Computed values

Q: What does revTPSS give for Sn4S5Te3 (space group Cm)?
A: The N(E) within ~0.4 eV of E_F is 0.189 states/eV per atom.

Task: estimate the MACE-MPA-0 (machine-learned potential) result for the scandium tantalate(100) surface (space group Cmmm) (10.1 Å film).
Answer: E_surf 1.79 J/m2

Task: estimate the PW91 result for ordered FeSe0.5Te0.5 (space group P-6m2).
Answer: magnetization M 1.05 μB/atom

Task: estimate the GGA-PBE result for tungsten phosphide (space group P-6m2).
Answer: unit-cell parameter a 3.246 Å and c-axis length 3.212 Å

Task: estimate the PBE0@PBE result for a two-dimensional (2D) nanosheet of ordered InSe0.5S0.5 (space group R3m) (2 layers).
Answer: calculated direct band gap 2.492 eV

Task: estimate the GGA-PBE result for a slab cut parallel to the (11-20) plane of ordered GaP0.5Sb0.5 (about 8 Å thick, with As for the outermost Sb).
Answer: average distance from each atom to its closest neighbor 2.416 Å, distance between the outermost atomic planes 6.705 Å and shortest interatomic distance between a substituted site and the remainder of the film 2.429 Å

Q: What does PBE+D3(BJ) give for Al2NP (space group R3m)?
A: The V/N is 15.0 Å³/atom.

Task: estimate the MACE-MPA-0+D3(BJ) (machine-learned potential) result for In2Ga2TeS3 (space group R3m).
Answer: formation energy -0.52 eV/atom

Task: estimate the r²SCAN+rVV10 result for a sheet of SnO (space group Pmn21) (1 layer).
Answer: ionisation energy 5.72 eV
When SnO (P4/nmm) is measured, the ionisation energy is 4.65 eV (film, p-type, measured in air, photoelectron spectroscopy in air).

Q: What does TPSS give for WIrO4 (space group Cmmm)?
A: The N(E) within ~0.4 eV of E_F is 0.290 states/eV per atom.

Q: What does GGA-PBEsol give for a slab cut parallel to the (110) plane of cadmium selenide (about 9 Å thick, with Te for the outermost Se)?
A: The calculated band-gap energy is 1.21 eV.

Q: What does r²SCAN+rVV10 give for HfTiGe2 (space group Amm2) (remark: doubtful: it includes the strain energy of another functional's geometry)?
A: The formation energy is -0.49 eV/atom.

Task: estimate the PBE+D3(BJ) result for ZnPb3O4 (space group P4mm).
Answer: unit-cell parameter a 4.018 Å and c-axis length 9.101 Å

Q: What does HSE give for the wurtzite aluminum arsenide(11-20) surface (space group P63mc) (6.1 Å film)?
A: The ionisation energy is 5.91 eV.
As measured, AlAs (F-43m) has an ionisation energy of 6 eV.

Q: What does GGA-PBEsol give for ordered Cs0.5Rb0.5H (space group R-3m)?
A: The Voigt–Reuss–Hill shear modulus is 8.32 GPa, the Hill Young's modulus E_H is 20.11 GPa, the elastic stiffness constant C11 is 21.58 GPa, the elastic stiffness constant C12 is 5.43 GPa and the elastic stiffness constant C13 is 7.25 GPa.

Q: What does HSE give for the (0001) surface of beta-Si3N4 (space group P63/m) (7.3 Å film)?
A: The calculated band-gap energy is 3.26 eV.
In the lab, bulk Si3N4 (amorphous) shows a band gap of 5.0 eV (298 K).

Task: estimate the PBE+U result for the ordered Hf0.5Ti0.5O2(110) surface (space group C2/m) (10.9 Å film).
Answer: ionisation energy 7.12 eV

Q: What does GGA-PBEsol give for InAlGaN3 (space group Cc)?
A: The formation energy is -0.68 eV/atom.

Q: What does GGA-PBE give for GaTe (space group I4/mcm)?
A: The density is 5.723 g/cm3, the average distance from each atom to its closest neighbor is 2.853 Å, the unit-cell parameter a is 8.241 Å, the c-axis length is 6.745 Å and the average distance from Ga to its 4 nearest neighbors is 3.050 Å.
Experimentally, GaTe (monoclinic, C2/m) has a density of 5.44 g/cm³.

Task: estimate the PBE+D3(BJ) result for a two-dimensional (2D) nanosheet of NbW2S3Se3 (space group Cm) (1 layer).
Answer: formation energy -0.73 eV/atom

Q: What does GGA-PBE give for the magnesium oxide(001) surface (space group Fm-3m) (8.5 Å film)?
A: The average distance from each atom to its closest neighbor is 2.117 Å, the slab thickness between the outermost nuclei is 6.434 Å and the minimum atomic pair distance r_min is 2.108 Å.

Q: What does RPBE give for the hcp platinum(11-20) surface (9.7 Å film)?
A: The work function is 4.92 eV.
Measurements on Pt (Fm-3m) find a work function of 5.65 eV (photoelectric effect and contact potential difference).

Task: estimate the WC result for the NiCu2(111) surface (space group Fm-3m) (15.9 Å film).
Answer: work function 5.10 eV

Q: What does PBE+D3(BJ) give for Cl substituting for Se (site 2 of 3) in Hf2ZrSe6 (space group P-3m1) (1 in 24)?
A: The substitutional energy is -0.77 eV.

Task: estimate the HSE03 result for the ordered Mg0.25Zn0.75O(11-20) surface (space group R-3m) (4.6 Å film) (remark: doubtful: the step to a band edge, which was taken from another method's bands, may not hold here).
Answer: calculated direct band gap 0.688 eV
When Mg0.25Zn0.75O (alloy, wurtzite, P63mc) is measured, the band gap is 3.8 eV (film, 300 K, optical absorption).

Task: estimate the GGA-PBEsol result for the ordered Na0.5Li0.5C(100) surface (space group Imm2) (8.1 Å film).
Answer: electron affinity 1.07 eV

Q: What does HSE03 give for coloradoite (mercury telluride)?
A: The calculated band-gap energy is 0.00 eV.
Measurements on it find a band gap of 0 eV (a semimetal, at an unstated temperature).

Task: estimate the r²SCAN+D3(BJ) result for Cl substituting for O (next to 2 Pb) in Ruddlesden-Popper Ba2PbO4 (space group I4/mmm) (25% Cl).
Answer: calculated largest energy gap near the Fermi level 0.713 eV and calculated E_gap (HOMO-LUMO) 0.000 eV
Measurements on undoped Ba2PbO4 (tetragonal, I4/mmm) find a band gap of 1.7 eV (powder).

Task: estimate the HSE result for the (010) surface of ZrTiS4 (space group P21/m) (7.3 Å film).
Answer: ionisation energy 6.50 eV

Task: estimate the PET-OMat-S+D3(BJ) (machine-learned potential) result for a two-dimensional (2D) nanosheet of ordered GaTe0.5Se0.5 (space group R3m) (2 layers).
Answer: cleaving energy 0.31 J/m2

Task: estimate the r²SCAN result for the HfFeSi(010) surface (space group Pnma) (5.9 Å film) (remark: doubtful: it includes the strain energy of another functional's geometry).
Answer: E_surf 2.83 J/m2

Task: estimate the GGA-PBEsol result for a neutral C vacancy in rock-salt NbC (space group Fm-3m) (54-atom cell, Nb-rich).
Answer: E_form -1.20 eV